compound  symmetry  case  measured  theory  remark  result
cubic K2MnCl6 (potassium manganese chloride)  Fm-3m  -  -  HSE06 hybrid DFT  -  calculated widest gap in the density of states around E_F 1.872 eV; calculated energy of the lowest unoccupied state relative to the highest occupied state 1.872 eV; maximum local spin moment 3.279 μ_B
tetragonal Ti-Pd-Zn compound TiPd2Zn3  P4mm  -  -  DFT-LDA  doubtful: it includes the strain energy of another functional's geometry  formation energy per atom -0.42 eV/atom
orthorhombic Ba-Al compound Ba3Al4  Immm  -  -  DFT (PBEsol)  -  bulk modulus 26 GPa
TiV5CrMo  Immm  -  -  DFT-LDA  doubtful: it includes the strain energy of another functional's geometry  mixing enthalpy with respect to I4/mmm TiV5Mo2 and I4/mmm TiV5Cr2 8.262 meV atom⁻¹
orthorhombic La-In compound La3In2(010) surface  Immm  11.1 Å film  -  r2SCAN meta-GGA  -  electronic density of states near the Fermi level (within about 0.2 eV) 1.051 states/eV per atom
hexagonal CuCNS  P6_3mc  substitutional Bi impurity at the S site (Bi(S)), 1 in 8  undoped CuCNS (P63mc): band gap = 3.6 eV  OFR2  -  calculated widest gap in the density of states around E_F 1.259 eV; calculated energy of the lowest unoccupied state relative to the highest occupied state 0.000 eV
rhombohedral AgNCO  R-3  substitutional Co impurity at the Ag site (Co(Ag)), 1 in 6  -  r2SCAN meta-GGA  doubtful: the cell isn't fully relaxed  net spin magnetic moment per cell 2 μ_B; maximum local spin moment 1.846 μ_B
hexagonal Cd2Cu3Si (cadmium copper silicide)  P6_3/mmc  -  -  MACE-MPA-0 (machine-learned potential)  -  shear modulus (VRH average) 41.84 GPa; Hill-averaged Young's modulus 110.2 GPa; elastic stiffness c11 142.1 GPa; elastic stiffness c12 67.83 GPa; elastic stiffness c13 69.35 GPa; elastic stiffness c33 217.5 GPa
tetragonal Mg-Co-Ga compound MgCo5Ga4  P4/mmm  -  -  GAM  -  calculated energy gap 0.00 eV
tetragonal BaAu3Ge (barium gold germanide)  I4mm  (100) slab, 11.9 Å film  -  HSE06 hybrid DFT  -  vacuum work function 3.78 eV
NpSeO5  -  two-dimensional crystal  -  HISS  -  ionisation energy 8.85 eV
orthorhombic In4AlP2As3  Imm2  neutral antisite As on the In sublattice (As(In)) (site 3 of 4), 30-atom cell, from the pure elements  -  DFT-LDA  doubtful: it includes the strain energy of another functional's geometry  formation energy 1.83 eV
tetragonal BaCaAsF  P4/nmm  -  -  DFT (PBEsol)  -  volume 26.1 Å3/atom
monoclinic Pd2TeSe2S  P2_1  -  -  OFR2  -  electronic density of states near the Fermi level (within about 0.4 eV) 0.365 states/eV per atom
triclinic InGa7Te2Se6  P1  neutral antisite Se on the Te sublattice (Se(Te)) (next to 1 Ga and 2 In), 32-atom cell, from the pure elements  -  PBEsol+D3(BJ)  doubtful: it includes the strain energy of another functional's geometry  formation energy -0.57 eV
Ba4O3  P-43m  -  -  r2SCAN meta-GGA  -  formation energy per atom -2.32 eV/atom
orthorhombic ScVSb (scandium vanadium antimonide)  Pnma  (100) slab, 10.7 Å film  -  DFT (PBEsol)  -  vacuum work function 2.84 eV
hexagonal Nb4AuSiC2  P-6m2  -  -  r2SCAN meta-GGA  -  formation energy per atom -0.56 eV/atom
HfZr3Sb2P2  P3m1  (11-20) surface, 7.6 Å film  -  r2SCAN meta-GGA  -  vacuum work function 4.05 eV
trigonal MgHg4Zn3S8 (magnesium mercury zinc sulfide)  P3m1  neutral S vacancy (V(S)) (site 2 of 8), 48-atom cell  -  DD-RSH-CAM  -  calculated widest gap in the density of states around E_F 1.480 eV; calculated energy of the lowest unoccupied state relative to the highest occupied state 1.480 eV
CaHgO2  P63/mmc  (11-20) surface, 8.9 Å film  -  HSE06 hybrid DFT  -  ionisation energy 5.56 eV
ZrRuRhGa  F-43m  (110) surface, 11.0 Å film  -  PET-OMat-S (machine-learned potential)  -  surface energy 1.84 J/m2
tetragonal Pt-In compound Pt8In  I4/mmm  -  -  HSE12s  -  electronic density of states near the Fermi level (within about 0.2 eV) 0.759 states/eV per atom
hexagonal Sc-Zr-Al compound Sc2ZrAl6(10-10) surface  P6/mmm  13.3 Å film  -  r2SCAN meta-GGA  -  vacuum work function 4.33 eV